DFT results

At the GGA-PBE level, orthorhombic Ti₃VSi₂Ge₂ [Pmmm, no. 47] (at a pressure of 8 GPa) (remark: without LO-TO splitting) shows an ω_max(Γ) of 379 cm⁻¹.
According to GGA-PBE, cubic PtNiSi [F4̄3m, no. 216] (remark: without LO-TO splitting) has an ω_max(Γ) of 268 cm⁻¹.
At the GGA-PBEsol level, a sheet of NaNbCl6 (+1.5% biaxial strain in its plane) (remark: without LO-TO splitting) shows an ω_max(Γ) of 408 cm⁻¹.
At the GGA-PBEsol level, tetragonal VTiCN [P4/mmm, no. 123] (remark: without LO-TO splitting) shows an ω_max(Γ) of 646 cm⁻¹.
At the GGA-PBEsol level, hexagonal ordered Mg₀.₅Zn₀.₅ [P6̄m2, no. 187] (remark: without LO-TO splitting) shows an ω_max(Γ) of 302 cm⁻¹.
According to GGA-PBEsol, monoclinic ordered Zr₀.₅Hf₀.₅O₂ [P2₁/c, no. 14] (-2.25% [001] uniaxial strain) (remark: without LO-TO splitting) has an ω_max(Γ) of 784 cm⁻¹.
At the LDA level, cubic PtIn₄ [Im3̄m, no. 229] (remark: without LO-TO splitting) shows an ω_max(Γ) of 213 cm⁻¹.
According to MACE-MPA-0 (machine-learned potential), IrHf2NbO8 [Cmm2] (remark: without LO-TO splitting) has an ω_max(Γ) of 700 cm⁻¹.
Measurements on unstrained MoTe2 (P63/mmc) find a highest zone-centre phonon of 290 cm⁻¹ (micro-Raman). At the rev-vdW-DF2 level, 2H-MoTe2 [P63/mmc] (+2% uniaxial strain along [11-20], other dimensions held) (remark: without LO-TO splitting) shows an ω_max(Γ) of 283 cm⁻¹.
According to LDA, Hg3SeTe2 [P3m1] (on the lattice of Cd3SeTe2) (remark: without LO-TO splitting) has an ω_max(Γ) of 174 cm⁻¹.
According to GGA-PBEsol, L12 PdCu₃ ((001) biaxial strain, ε = +1%) (remark: without LO-TO splitting) has an ω_max(Γ) of 249 cm⁻¹.
According to MACE-MPA-0 (machine-learned potential), orthorhombic BaSrZr₂O₆ [Pmm2, no. 25] (remark: without LO-TO splitting) has an ω_max(Γ) of 746 cm⁻¹.